DFT results

- Ti3ZnO [Cmcm, #63]: the RPA on formation and cohesion (on r2SCAN's orbitals) (remark: from hcp Ti) E_f (RPA) -1.24 eV/atom
- cubic LaAlO3: evGW0 calculated band gap Eg 5.63 eV; vs experiment: LaAlO3 (rhombohedral perovskite, R-3c): band gap 5.5 eV (single crystal, 300 K, VUV optical absorption)
- Al2VS4 [P-3m1, #164]: r2SCAN+rVV10 net magnetic moment μ 0.00 μB per atom
- NaMn3Se6 [P-3m1, #164]: r2SCAN+rVV10 net magnetic moment μ 1.00 μB per atom
- LaNi3Rh2 [Cmmm, #65]: r2SCAN meta-GGA bulk modulus B 169 GPa
- Ni3Ir8 [C2/m, #12]: r2SCAN meta-GGA formation energy per atom 0.01 eV/atom
- P2-NaCoO2 [P63/mmc, #194]: r2SCAN+rVV10 average volume per atom 9.2 A^3/atom
- NiAs-type NiSb, element: Sb: r2SCAN meta-GGA span of antimony-121 isomer shifts δ over all sites 0.00 mm/s, ¹²¹Sb quadrupole coupling constant 3.88 mm/s
- SrWN3 [P1, #1]: G0W0 with the Bethe-Salpeter equation (from r2SCAN) (remark: estimated for the indirect exciton, with the direct one at 1.96 eV) calculated optical bandgap at the G0W0/BSE level 1.73 eV
- Re2Be [I4/mcm, #140]: r2SCAN meta-GGA average volume per atom 12.0 A^3/atom
- Fe9O10 [P-1, #2]: HSE06 hybrid DFT average volume per atom 10.3 A^3/atom
- olivine-type LiMgPO4: r2SCAN meta-GGA density 3.01 g/cm^3, energy relative to the most stable decomposition products -19 meV per atom, cohesion energy 5.35 eV/atom
- La4Ge3 [I-43d, #220]: r2SCAN+rVV10 net magnetic moment μ 0.00 μB per atom
- Dy2Al3Si2 [C2/m]: anisotropic Eliashberg theory in r2SCAN Tc within anisotropic Migdal-Eliashberg theory at the r2SCAN level 0.0 K
- C20H19O4NS [P1, #1]: HSE06 hybrid DFT calculated direct gap Eg^dir 3.40 eV
- monoclinic AlNbO4 [C2/m]: AFQMC on the volume (with the RPA's size correction and r2SCAN's curve) V_AFQMC 11.78 A^3/atom, bulk modulus K calculated with AFQMC 172.8 GPa
- Ba3Si6O12N2 [P-3]: HSE06 hybrid DFT calculated direct gap Eg^dir 6.61 eV
- HfZrSb (101) surface [Pnma, #62]: r2SCAN meta-GGA surface energy σ 1.40 J/m²
- AcBiSe [I4/mmm, #139]: r2SCAN+rVV10 average volume per atom 31.7 A^3/atom
- Fe3GaAl2 [Pmmm]: r2SCAN meta-GGA bulk modulus B 137 GPa
- Mg2Te3O8 [C2/c, #15]: HSE06 hybrid DFT calculated direct gap Eg^dir 4.86 eV
- Mg2FeO4 [Cmmm]: r2SCAN+U net magnetic moment μ 0.00 μB per atom
- Hg2BeTe3 [Cmc21]: r2SCAN+rVV10 formation energy per atom -0.25 eV/atom
- cubic perovskite SrNiO3 (100) surface: r2SCAN meta-GGA surface energy σ 0.99 J/m²
- MoO3 [R3m, #160]: HSE06 hybrid DFT calculated direct gap Eg^dir 4.54 eV; vs experiment: MoO3 (orthorhombic alpha-MoO3, Pnma): smallest direct gap 3.2 eV (nanostructure, diffuse reflectance spectroscopy)
- Sr2IrO4 [I4/mmm, #139]: r2SCAN meta-GGA (remark: the magnetic order is undecided) net magnetic moment μ 0.13 μB per atom; vs experiment: Sr2IrO4 (I41/acd): saturation moment per atom 0.0071 μB (polycrystal, 5 K, weak ferromagnet, moment at 70 kOe, vibrating sample magnetometer)
- FeNiP [P-62m, #189]: r2SCAN+DMFT at 600 K with a fixed double counting magnetic-ion contribution to the states at the poorer edge of the DMFT gap (0 if there is no gap or a wide band sets it) 0.00 %, mean long-time local moment on iron in dynamical mean-field theory 1.07 Bohr magnetons
- Lu2Fe2Cl [P63/mmc, #194]: r2SCAN meta-GGA (remark: the magnetic order is undecided) net magnetic moment μ 0.40 μB per atom
- normal spinel MgAl2O4: r2SCAN meta-GGA formation energy per atom -3.25 eV/atom; vs experiment: formation enthalpy -2310.4 kJ/mol, or -3.4208 eV/atom (298 K)
- RbO2 [Immm, #71]: r2SCAN meta-GGA bulk modulus B 24 GPa
- BaSr2Br6 [P-31m]: AFQMC on cohesion (against r2SCAN) AFQMC correction to the cohesive energy 0.03 eV/atom
- Mg6Ge2Si [Immm, #71]: r2SCAN meta-GGA density 2.75 g/cm^3, energy relative to the most stable decomposition products 0 meV per atom, cohesion energy 2.82 eV/atom